Simulation summary

PdBe2Cl6 (space group No. 12) was studied in optB86b-vdW, where its cell volume per atom equals 23.0 Å3/atom. Within DFT-r2SCAN, AlPSe4 (space group I-4) is found to have a cell volume per atom of 26.8 Å3/atom. Within DFT-r2SCAN, BiSi2O4 (space group No. 5) is found to have a cell volume per atom of 17.0 Å3/atom. Within revTPSS, Ti2VMn (space group Fm-3m) is found to have a cell volume per atom of 14.0 Å3/atom. Within DFT-r2SCAN, RhBa3As3 (space group No. 216) is found to have a cell volume per atom of 34.8 Å3/atom. Al4Pd3Fe (space group No. 146) was studied in DFT-r2SCAN, where its cell volume per atom equals 14.1 Å3/atom. Within DFT-HSE06, V2CrO5 (space group No. 9) is found to have a cell volume per atom of 10.1 Å3/atom. post-aragonite CaCO3 (space group Pmmn) was studied in DFT-r2SCAN, where its cell volume per atom equals 10.5 Å3/atom. Measurements on CaCO3 (R-3c) find a volume of 12.24 Å³/atom (diffraction). scandium selenite (space group No. 176) was studied in r2SCAN+rVV10, where its cell volume per atom equals 15.2 Å3/atom. In the lab, Sc2(SeO3)3 (P63/m) shows a volume of 15.68 Å³/atom (diffraction). Within r2SCAN+rVV10, MoSbO5 (space group No. 9) is found to have a cell volume per atom of 12.2 Å3/atom. Within r2SCAN+U, titanium difluoride (space group No. 162) is found to have a cell volume per atom of 13.1 Å3/atom. When TiF2 (Fm-3m) is measured, the volume is 11.42 Å³/atom (diffraction). RbCuS (space group Cmcm) was studied in r2SCAN+rVV10, where its cell volume per atom equals 29.2 Å3/atom. Within r2SCAN+rVV10, SnHg2Cu2O5 (space group No. 1) is found to have a cell volume per atom of 13.1 Å3/atom. Ni2Gd2O5 (space group No. 26) was studied in r2SCAN+U, where its cell volume per atom equals 12.3 Å3/atom. Within DFT-r2SCAN, Ta3Te (space group Cmcm) is found to have a cell volume per atom of 24.5 Å3/atom. Within r2SCAN+rVV10, BiW (space group No. 115) is found to have a cell volume per atom of 24.4 Å3/atom. LiPN2 (space group P41212) was studied in DFT-r2SCAN, where its cell volume per atom equals 9.4 Å3/atom. In experiments on LiPN2 (I-42d), the volume is 9.31 Å³/atom (diffraction). Be4Zr3B4 (space group No. 139) was studied in DFT-r2SCAN, where its cell volume per atom equals 10.6 Å3/atom. Within DFT-r2SCAN, Ta2Ga2Sr2O9 (space group No. 164) is found to have a cell volume per atom of 12.5 Å3/atom. PtSiSb2 (space group No. 31) was studied in r2SCAN+rVV10, where its cell volume per atom equals 22.7 Å3/atom. ScNd2Ge2 (space group No. 127) was studied in DFT-r2SCAN, where its cell volume per atom equals 24.8 Å3/atom. Within DFT-r2SCAN, CuNi2Fe (space group No. 123) is found to have a cell volume per atom of 11.1 Å3/atom. ZrCaAs (space group No. 129) was studied in DFT-r2SCAN, where its cell volume per atom equals 23.4 Å3/atom. Within r2SCAN+rVV10, ZnNiAsBr (space group No. 11) is found to have a cell volume per atom of 19.1 Å3/atom. YFe4Si2 (space group Pnnm) was studied in DFT-PBEsol, where its cell volume per atom equals 13.0 Å3/atom. Within r2SCAN+rVV10, BiTl2Li4Sb (space group No. 194) is found to have a cell volume per atom of 22.2 Å3/atom. VMn2S4 (space group No. 8) was studied in r2SCAN+rVV10, where its cell volume per atom equals 17.2 Å3/atom. BaGa5Si3 (space group P-1) was studied in DFT-r2SCAN, where its cell volume per atom equals 21.8 Å3/atom. NiCoTe3 (space group R-3) was studied in r2SCAN+rVV10, where its cell volume per atom equals 20.7 Å3/atom. MnVSiO4 (space group Pnma) was studied in r2SCAN+U, where its cell volume per atom equals 11.4 Å3/atom. Within DFT-HSE06, K8Sr2W4ReO24As (space group No. 1) (NM calculation) is found to have a cell volume per atom of 19.8 Å3/atom. Hf3Ti2Co2Pd13 (space group P4/mmm) was studied in DFT-r2SCAN, where its cell volume per atom equals 15.0 Å3/atom.